DFT results

## BaSrCuO₃ in Imm2, biaxial ε∥ = -2%, (001) plane
PBE results
lattice constant a: 3.640 Å
lattice constant b: 4.015 Å
lattice constant c: 13.15 Å
density: 5.813 g/cm³
mean distance to the nearest neighbour: 2.193 Å
shortest distance from O to its first shell of neighbours: 1.953 Å

## TaRuCo₂ in P4/mmm
PBE results
lattice constant a: 3.739 Å
lattice constant c: 3.715 Å
density: 12.79 g/cm³
mean distance to the nearest neighbour: 2.635 Å
shortest distance from Ru to its first shell of neighbours: 2.635 Å
longest distance from Ru to its first shell of neighbours: 2.644 Å

## In3NPAs in P3m1
r2SCAN results
lattice constant a: 4.004 Å
lattice constant c: 9.942 Å
density: 5.586 g/cm³
mean distance to the nearest neighbour: 2.385 Å

## niobium diselenide, atomically thin sheet
r2SCAN results
lattice constant a: 3.480 Å
mean distance to the nearest neighbour: 2.606 Å
height between the outermost atoms: 3.319 Å

## Sr₃AlAs₃ in Cmce, -4.5% axial strain in the [100] direction
r2SCAN results
lattice constant a: 18.36 Å
lattice constant b: 6.718 Å
lattice constant c: 12.80 Å
density: 4.331 g/cm³
mean distance to the nearest neighbour: 2.721 Å
shortest distance from Sr to its first shell of neighbours: 3.051 Å
measured: Sr3AlAs3 (Cmce): a = 19.149 Å (single crystal, 200 K, single-crystal X-ray diffraction, on the paper's own axes); unstrained Sr3AlAs3 (orthorhombic): density 4.29 g/cm³ (200 K, from X-ray cell)

## lithium scandium tetrafluoride in R3̄m, pressurized to 1.5 GPa
PBE results
lattice constant a: 3.701 Å
lattice constant c: 17.02 Å
density: 3.156 g/cm³
mean distance to the nearest neighbour: 2.111 Å
shortest distance from Li to its first shell of neighbours: 2.299 Å
longest distance from Li to its first shell of neighbours: 2.313 Å

## ZrNiAl in P6̄2m, biaxial ε∥ = -1.5%, (0001) plane
PBEsol results
lattice constant a: 6.712 Å
lattice constant c: 3.581 Å
density: 6.308 g/cm³
mean distance to the nearest neighbour: 2.558 Å
shortest distance from Ni to its first shell of neighbours: 2.440 Å
longest distance from Ni to its first shell of neighbours: 2.704 Å
measured: unstrained ZrNiAl (P-62m): a = 6.915 Å (X-ray diffraction)

## Cs₂CuNbSe₄ in Fddd, pressurized to 1.5 GPa
PBEsol results
lattice constant a: 5.686 Å
lattice constant b: 13.92 Å
lattice constant c: 24.34 Å
density: 5.090 g/cm³
mean distance to the nearest neighbour: 2.692 Å
shortest distance from Se to its first shell of neighbours: 2.403 Å
measured: Cs2CuNbSe4 (Fddd): a = 5.804, b = 14.486, c = 25.418 Å (293 K, X-ray diffraction, on the paper's own axes)

## TaNb₂CN₂ in P6̄m2, biaxial ε∥ = +4.5%, (0001) plane
PBEsol results
lattice constant a: 3.095 Å
lattice constant c: 8.448 Å
density: 9.639 g/cm³
mean distance to the nearest neighbour: 2.256 Å
shortest distance from N to its first shell of neighbours: 2.247 Å
longest distance from N to its first shell of neighbours: 2.313 Å

## In₄PAs₂Sb in Amm2, +0.8% axial strain in the [010] direction
PBE results
lattice constant a: 4.412 Å
lattice constant b: 8.925 Å
lattice constant c: 12.43 Å
density: 5.169 g/cm³
mean distance to the nearest neighbour: 2.661 Å
shortest distance from In to its first shell of neighbours: 2.622 Å

## GeSi₅ in I4̄m2, biaxial ε∥ = -1.5%, (110) plane
PBEsol results
lattice constant a: 3.870 Å
lattice constant c: 16.17 Å
density: 2.923 g/cm³
mean distance to the nearest neighbour: 2.351 Å
shortest distance from Ge to its first shell of neighbours: 2.381 Å
longest distance from Ge to its first shell of neighbours: 2.381 Å

## Pt₃NiGeSi₃ in Pm, biaxial ε∥ = +1.6%, (001) plane
PBE results
lattice constant a: 5.633 Å
lattice constant b: 3.649 Å
lattice constant c: 5.936 Å
density: 10.90 g/cm³
mean distance to the nearest neighbour: 2.401 Å
shortest distance from Pt to its first shell of neighbours: 2.368 Å

## germanium selenide, atomically thin sheet
PBE results
lattice constant a: 3.976 Å
lattice constant b: 4.259 Å
mean distance to the nearest neighbour: 2.539 Å
height between the outermost atoms: 2.609 Å

## MgCd₂ZnO₄ in P3m1
PBEsol results
lattice constant a: 3.400 Å
lattice constant c: 11.11 Å
density: 5.652 g/cm³
mean distance to the nearest neighbour: 2.038 Å

## Sr₂HgB₂O₆ in R3̄m, biaxial ε∥ = -1%, (0001) plane
r2SCAN results
lattice constant a: 5.214 Å
lattice constant c: 18.23 Å
density: 5.727 g/cm³
mean distance to the nearest neighbour: 1.702 Å
shortest distance from B to its first shell of neighbours: 1.380 Å
longest distance from B to its first shell of neighbours: 1.380 Å

## BaSrHfTiO₆ in Pmmm, +1.5% axial strain in the [001] direction
PBE results
lattice constant a: 4.097 Å
lattice constant b: 5.741 Å
lattice constant c: 5.853 Å
density: 6.602 g/cm³
mean distance to the nearest neighbour: 2.185 Å
shortest distance from Ti to its first shell of neighbours: 1.993 Å